{"compound": "CdZnSn4O10", "space_group": "Amm2", "method": "MACE-MPA-0 (machine-learned potential)", "G_Hill [GPa]": 44.29, "Young's modulus (Voigt–Reuss–Hill average) [GPa]": 119.4, "VRH Poisson's ratio": 0.348, "isotropic aggregate V_P [km s⁻¹]": 5.633, "aggregate shear-wave velocity V_S [km s⁻¹]": 2.721, "elastic-constant Debye temperature T_D [K]": 376.9}
{"compound": "GeZr₂SiO₈", "space_group": "Cmm2", "method": "DFT (PBE)", "density [g cm⁻³]": 5.213, "avg. NN distance r_NN [Å]": 1.890, "lattice parameter along the a axis [Å]": 6.507, "b lattice parameter [Å]": 6.558, "c-axis lattice parameter [Å]": 6.138, "mean Ge-site bond distance (CN = 6) [Å]": 1.951}
{"compound": "Bi₂InSbS₆", "system": "two-dimensional structure", "method": "DFT (PBEsol)", "remark": "doubtful", "IP [eV]": 5.84}
{"compound": "MnFeCo₆", "space_group": "P4/mmm", "method": "MEAM (force field)", "remark": "without LO-TO splitting", "top zone-centre optical mode [cm-1]": 274}
{"compound": "Ca₂FeH₆ (calcium iron hydride)", "space_group": "Fm-3m", "method": "DFT (PBEsol)", "formation enthalpy [eV per atom]": -0.62}
{"compound": "4H-silicon carbide", "space_group": "P6₃mc", "system": "initial space group P63mc, form 1", "method": "DFT-LDA", "calculated band gap [eV]": 2.17, "observed": "band gap = 3.26 eV (4H, 300 K)"}
{"compound": "Si₂CGe", "space_group": "P3m1", "method": "WC", "near-Fermi-level density of states (DOS, window half-width ≈ 0.2 eV) [states/eV per atom]": 0.246}
{"compound": "Ni3Ga2Sb2", "space_group": "C2/m", "method": "DFT-LDA", "near-Fermi-level density of states (DOS, window half-width ≈ 0.2 eV) [states/eV per atom]": 0.466}
{"compound": "β-antimony telluride", "space_group": "C2/m", "system": "P = 2 GPa", "method": "PBE+D3(BJ)", "lattice parameter along the a axis [Å]": 14.91, "b lattice parameter [Å]": 4.186, "c-axis lattice parameter [Å]": 9.335, "density [g cm⁻³]": 7.157, "avg. NN distance r_NN [Å]": 2.884, "min. Sb–1NN distance [Å]": 2.875, "observed": "Sb2Te3 (tetradymite, R-3m) at ambient pressure: density = 6.44 g/cm³"}
{"compound": "NbMoN₂", "space_group": "P-6", "method": "rev-vdW-DF2", "near-Fermi-level density of states (DOS, window half-width ≈ 0.4 eV) [states/eV per atom]": 0.524}
{"compound": "Bi₂TaNb₃Ge₄Sb₂", "space_group": "I4mm", "method": "r2SCAN+rVV10", "remark": "doubtful: it includes the strain energy of another functional's geometry", "formation enthalpy [eV per atom]": -0.23}
{"compound": "Pb2AsF", "space_group": "Pmmn", "method": "DFT-LDA", "remark": "doubtful: it includes the strain energy of another functional's geometry", "formation enthalpy [eV per atom]": -0.81}
{"compound": "MgCd₂Zn₃O₆", "space_group": "C222", "system": "(010) plane strained biaxially by +0.5%", "method": "PBEsol+D3", "calculated band gap [eV]": 0.58}
{"compound": "CuAu-ordered Ga₂PAs", "method": "DFT (PBEsol)", "c33 [GPa]": 121.1, "c44 [GPa]": 60.64, "VRH Poisson's ratio": 0.242, "empirical Vickers hardness estimate [GPa]": 7.246, "isotropic aggregate V_P [km s⁻¹]": 5.431, "aggregate shear-wave velocity V_S [km s⁻¹]": 3.170}
{"compound": "Sn₃SeTe₂", "space_group": "P-3m1", "system": "P = 2 GPa", "method": "PBE0", "remark": "doubtful: the step to a band edge, which was taken from another method's bands, may not hold here", "calculated E_g^dir [eV]": 0.325}
{"compound": "Bi₄Ti₃O₁₂ (bismuth titanate)", "space_group": "C2/m", "method": "DFT (PBE)", "calculated E_g^dir [eV]": 2.448}
{"compound": "MgLa₆Al", "space_group": "P4/mmm", "system": "uniaxial [001] strain of +3%, laterally clamped", "method": "DFT (PBEsol)", "near-Fermi-level density of states (DOS, window half-width ≈ 0.2 eV) [states/eV per atom]": 1.347, "strain-induced change in total energy [meV atom⁻¹]": 5.053, "longitudinal stress in uniaxial tension (+) or compression (−) [GPa]": 1.682}
{"compound": "WRe", "space_group": "Cmmm", "system": "at 16 GPa", "method": "EAM (force field)", "enthalpy relative to the CsCl-type phase [meV atom⁻¹]": -319.2}
{"compound": "B₂NP", "space_group": "P-6m2", "method": "PBE+D3(BJ)", "harmonic mean of the directional hole effective masses [m₀]": 0.104}
{"compound": "YInN₂", "space_group": "R-3m", "method": "DFT (PBEsol)", "calculated band gap [eV]": 1.66}
{"compound": "KCdSb", "space_group": "P4/nmm", "system": "-0.75% uniaxial deformation along [110]", "method": "r2SCAN+SOC", "strain-induced change in total energy [meV atom⁻¹]": 0.218, "longitudinal stress in uniaxial tension (+) or compression (−) [GPa]": -0.294}
{"compound": "RbSnBr₃ (rubidium tin bromide)", "space_group": "Pm-3m", "system": "(111) plane strained biaxially by +1%", "method": "r2SCAN meta-GGA", "cell volume per atom [A^3/atom]": 39.5}
{"compound": "Al₄P₃Sb", "space_group": "Cm", "system": "strained +1.2% in shear between [010] and [001]", "method": "WC", "harmonic mean of the directional hole effective masses [m₀]": 0.280, "strain-induced change in total energy [meV atom⁻¹]": 0.446, "shear stress τ [GPa]": 0.524}
{"compound": "B20 CoSi", "space_group": "P213", "system": "+1% biaxial strain in the (001) plane", "method": "PET-OMAD-S (machine-learned potential)", "remark": "without LO-TO splitting", "top zone-centre optical mode [cm-1]": 429, "observed": "unstrained CoSi (B20 cubic, P213): highest zone-centre phonon = 423.4 cm⁻¹ (single crystal, 40 K, inelastic neutron scattering)"}